{"compound": "Al₂Cu₃Co₃Ni₂", "space_group": "Pm", "method": "EAM (force field)", "G_VRH [GPa]": 41.76, "modulus of elasticity (Hill average) [GPa]": 109.6, "isotropic Poisson ratio (VRH)": 0.312, "speed of sound (longitudinal, polycrystalline) [km/s]": 4.563, "aggregate shear-wave velocity VS [km/s]": 2.384, "θD^el [K]": 345.2}
{"compound": "ordered Mg₀.₄Hg₀.₄Zn₀.₂Se", "space_group": "Imm2", "method": "DFT (r2SCAN)", "calculated direct gap Eg,dir [eV]": 1.056}
{"compound": "CdK₂Cl₂Br₂", "space_group": "I4/mmm", "method": "PET-OMat-S (machine-learned potential)", "average volume per atom [Å³ per atom]": 33}
{"compound": "ordered MgS₀.₂₅Se₀.₂₅Te₀.₅", "space_group": "C2/m", "method": "DFT (r2SCAN)", "mean bond length between the Mg site and its 6 nearest neighbours [Å]": 2.826}
{"compound": "Nb₉Ti", "space_group": "P4/mmm", "method": "MS-B86bl", "density of states within about 0.2 eV of the Fermi energy [states/eV per atom]": 1.631}
{"compound": "MoW5Ir4Ni2", "space_group": "Cm", "system": "-1.2% biaxial strain in the (001) plane", "method": "PET-OMAD-S (machine-learned potential)", "elastic strain energy [meV/atom]": 5.016, "mean in-plane normal stress in the tension-positive convention [GPa]": -4.770}
{"compound": "PdPt₄CdSb", "space_group": "P4/mmm", "method": "DFT (r2SCAN)", "E_form [eV atom⁻¹]": -0.3}
{"compound": "Ta8V3CrIr4", "space_group": "Pm-3m", "method": "DFT (r2SCAN)", "E_form [eV atom⁻¹]": -0.4}
{"compound": "Ru₂Mo", "space_group": "C2/m", "system": "+2% uniaxial deformation along [100]", "method": "DFT (r2SCAN)", "length of lattice vector a [Å]": 10.17, "cell length b [Å]": 2.715, "lattice constant c [Å]": 6.429, "mass density [g/cm³]": 11.52, "average nearest-neighbor distance [Å]": 2.649, "shortest bond length from Ru to its first coordination sphere [Å]": 2.639}
{"compound": "MgZn₂Au₈", "space_group": "C2/m", "method": "DFT (r2SCAN)", "density of states within about 0.4 eV of the Fermi energy [states/eV per atom]": 0.238, "G_VRH [GPa]": 30.44, "modulus of elasticity (Hill average) [GPa]": 84.70, "isotropic Poisson ratio (VRH)": 0.391, "speed of sound (longitudinal, polycrystalline) [km/s]": 3.312, "aggregate shear-wave velocity VS [km/s]": 1.401}
{"compound": "SnGeO4", "space_group": "Cm", "method": "optPBE-vdW", "electron band mass [m0]": 0.19}
{"compound": "InPd₃", "space_group": "Pm3̄m", "method": "DFT (r2SCAN)", "average volume per atom [Å³ per atom]": 16}
{"compound": "Ni₆Ti₄ScMg", "space_group": "I4/mmm", "method": "revTPSS", "density of states within about 0.4 eV of the Fermi energy [states/eV per atom]": 1.015}
{"compound": "AuK₃Cs₂O₂Te", "space_group": "P4̄m2", "method": "hybrid DFT (HSE06)", "remark": "doubtful", "hole effective mass (harmonic mean over directions) [m0]": 1.789}
{"compound": "PtK₂Cl₆", "space_group": "P4/mnc", "method": "DFT (PBEsol)", "average volume per atom [Å³ per atom]": 25, "observed": "PtK2Cl6 (Fm-3m): volume = 25.69 Å³/atom (293 K, diffraction)"}
{"compound": "NiAgCuAl", "space_group": "Pmmm", "method": "MACE-MPA-0 (machine-learned potential)", "remark": "without LO-TO splitting", "ω_max(Γ) [cm⁻¹]": 267}
{"compound": "PtMn₃Fe₂", "space_group": "P3̄m1", "system": "(0001) in-plane biaxial strain of -1.2%", "method": "DFT (PBEsol)", "net spin moment [μB/atom]": 1.8}
{"compound": "Al₃As₂Sb", "space_group": "Immm", "method": "MACE-MPA-0 (machine-learned potential)", "E_form [eV atom⁻¹]": -0.1}
{"compound": "Y3Ag4Al2", "space_group": "C2/m", "method": "DFT (PBEsol)", "calculated electronic band gap [eV]": 0.0}
{"compound": "SnK₂I₆", "space_group": "P2₁/c", "method": "PET-OMat-S (machine-learned potential)", "θD^el [K]": 65.01}
{"compound": "YNaO₂", "space_group": "P6₃/mmc", "system": "P = 10 GPa", "method": "DFT (r2SCAN)", "average volume per atom [Å³ per atom]": 13, "observed": "YNaO2 (C2/c) at ambient pressure: volume = 13.62 Å³/atom (diffraction)"}
{"compound": "AlNiCl₆", "space_group": "C2/m", "system": "(100) in-plane biaxial strain of +1.5%", "method": "HSEsol", "max. atomic spin moment ms [μB]": 0.944}
{"compound": "Ga3In4As4Sb3", "space_group": "R3m", "method": "hybrid DFT (HSE06)", "calculated electronic band gap [eV]": 0.4}
{"compound": "In₈Cd", "space_group": "I4/mmm", "method": "MS-B86bl", "calculated electronic band gap [eV]": 0.0}